1. NdHI2 in P63/mmc, +2.25% shear strain between [11-20] and [0001]: r²SCAN+SOC (remark: doubtful: the cells may be in different spin or electronic states, so their differences needn't come from the stated change) highest spin magnetic moment among all atomic sites 2.756 Bohr magnetons, max. abs. orbital moment on a single atom 0.611 Bohr magnetons
2. Cs2PuBrCl5 in Cm: HSE highest spin magnetic moment among all atomic sites 4.262 Bohr magnetons
3. CrInCaF₆ in P312, on the lattice of CaInVF6: GGA-PBEsol highest spin magnetic moment among all atomic sites 2.510 Bohr magnetons
4. HgMn₅S₂Te₄ in P3m1: PBEsol+SOC (remark: not the ground state) highest spin magnetic moment among all atomic sites 4.419 Bohr magnetons, max. abs. orbital moment on a single atom 0.030 Bohr magnetons
5. MoCs₂Cl₄Br₂ in I4/mmm: HSE highest spin magnetic moment among all atomic sites 1.520 Bohr magnetons
6. MoRbSO₆ in P312: HSE (remark: doubtful: differences from other cells or methods may come from unequal k-meshes, smearings or other settings) highest spin magnetic moment among all atomic sites 0.602 Bohr magnetons
7. Bi₂TmO₄Br in P4/mmm, +1.5% biaxial strain in the (001) plane, other dimensions held: HISS highest spin magnetic moment among all atomic sites 1.978 Bohr magnetons
8. SnMn₂CdO₆ in R3, on the lattice of ZnMn2SnO6: r²SCAN highest spin magnetic moment among all atomic sites 3.986 Bohr magnetons
9. MnCu₂GeS₄ in I4̄: r²SCAN+rVV10 highest spin magnetic moment among all atomic sites 4.238 Bohr magnetons [lab value: MnCu2GeS4 (Pmn21): ordered moment 4.3 μB (for Mn, neutron diffraction)]
10. RuLiF₆ in P312, -1.2% biaxial strain in the (0001) plane: GGA-PBEsol highest spin magnetic moment among all atomic sites 1.715 Bohr magnetons, energy difference ΔE with respect to the unstrained lattice 0.626 meV/atom, avg. in-plane stress (+ = tension) -0.708 GPa
11. L12 Ni₃Cr: HSE highest spin magnetic moment among all atomic sites 3.244 Bohr magnetons
12. ilmenite NiTiO3 in R-3, +1.5% uniaxial strain along [1-100]: r²SCAN (remark: not the ground state) highest spin magnetic moment among all atomic sites 1.657 Bohr magnetons, energy difference ΔE with respect to the unstrained lattice 1.701 meV/atom, uniaxial stress σ (positive in tension) 3.641 GPa [lab value: unstrained NiTiO3 (R-3): ordered moment 2.3 μB (for Ni, neutron diffraction)]
13. CrIn₂N₃ in C2/m: PBEsol+SOC highest spin magnetic moment among all atomic sites 2.830 Bohr magnetons, max. abs. orbital moment on a single atom 0.037 Bohr magnetons
14. CrRbS₂ in R3m, +1% biaxial strain in the (10-10) plane: PBEsol0 highest spin magnetic moment among all atomic sites 3.021 Bohr magnetons, energy difference ΔE with respect to the unstrained lattice 1.710 meV/atom, avg. in-plane stress (+ = tension) 1.296 GPa
15. ordered Ni₂Sn₀.₅Si₀.₅O₄ in F4̄3m: vdW-DF highest spin magnetic moment among all atomic sites 1.568 Bohr magnetons
16. MgVO2 in C2/m, -1% uniaxial strain along [100]: WC highest spin magnetic moment among all atomic sites 1.909 Bohr magnetons
17. SnNiO₃ in R3̄: PBEsol+SOC highest spin magnetic moment among all atomic sites 1.554 Bohr magnetons, max. abs. orbital moment on a single atom 0.153 Bohr magnetons
18. γ-Ni₂SiO₄, -1.6% biaxial strain in the (110) plane: GGA-PBEsol highest spin magnetic moment among all atomic sites 1.577 Bohr magnetons, energy difference ΔE with respect to the unstrained lattice 5.186 meV/atom, avg. in-plane stress (+ = tension) -5.686 GPa [lab value: unstrained Ni2SiO4 (Pnma): ordered moment 2.08 μB (for Ni, 2 K, neutron powder diffraction)]
19. ScSbNi₂O₆ in R3: r²SCAN (remark: not the ground state) highest spin magnetic moment among all atomic sites 1.677 Bohr magnetons [lab value: ordered moment 1.72 μB (for Ni, 4 K, neutron powder diffraction)]
20. SnNiF₆ in R3̄, -3% uniaxial strain along [0001]: vdW-DF-C09 (remark: doubtful: it relaxed to a cell whose proportions differ from the given one's by over 8%) highest spin magnetic moment among all atomic sites 1.660 Bohr magnetons, energy difference ΔE with respect to the unstrained lattice 2.024 meV/atom, uniaxial stress σ (positive in tension) -1.800 GPa
21. NiC₂N₂SeS in Cm, +3% uniaxial strain along [010]: rVV10 highest spin magnetic moment among all atomic sites 1.304 Bohr magnetons, energy difference ΔE with respect to the unstrained lattice 1.568 meV/atom, uniaxial stress σ (positive in tension) 0.977 GPa
22. Cs2KMoF6 in Fm-3m: Hartree-Fock highest spin magnetic moment among all atomic sites 2.145 Bohr magnetons
23. orthorhombic CuGeO₃, -1.5% uniaxial strain along [010], other dimensions held: rVV10 (remark: not the ground state) highest spin magnetic moment among all atomic sites 0.646 Bohr magnetons, energy difference ΔE with respect to the unstrained lattice 2.614 meV/atom, uniaxial stress σ (positive in tension) -4.561 GPa
24. CuAgF₆ in R3̄: PBEsol+U (remark: doubtful: a missing or small moment may come from starting with too little spin, or none) highest spin magnetic moment among all atomic sites 0.003 Bohr magnetons
25. FeInF₆ in P1̄: MS1 highest spin magnetic moment among all atomic sites 4.301 Bohr magnetons
26. FeLa₂NaO₆ in R3̄: HSE highest spin magnetic moment among all atomic sites 2.750 Bohr magnetons
27. Cd2MnS3 in P63mc, +1% biaxial strain in the (11-20) plane: WC (remark: not the ground state) highest spin magnetic moment among all atomic sites 4.546 Bohr magnetons
28. Ba2CoZnO2Se2 in P3m1, on the lattice of Sr2CoZnO2Se2: optB88-vdW+U highest spin magnetic moment among all atomic sites 2.514 Bohr magnetons
29. MnAgCuSiTe₄ in I4̄: HSE highest spin magnetic moment among all atomic sites 4.655 Bohr magnetons
30. GdNaSe₂ in R3̄m, -2.4% biaxial strain in the (0001) plane: mTASK highest spin magnetic moment among all atomic sites 6.803 Bohr magnetons
31. GaVF₆ in R3̄, +0.75% biaxial strain in the (0001) plane: GGA-PBEsol highest spin magnetic moment among all atomic sites 1.613 Bohr magnetons, energy difference ΔE with respect to the unstrained lattice 0.169 meV/atom, avg. in-plane stress (+ = tension) 0.283 GPa
32. ErGeS in P4/nmm: HSEsol highest spin magnetic moment among all atomic sites 2.950 Bohr magnetons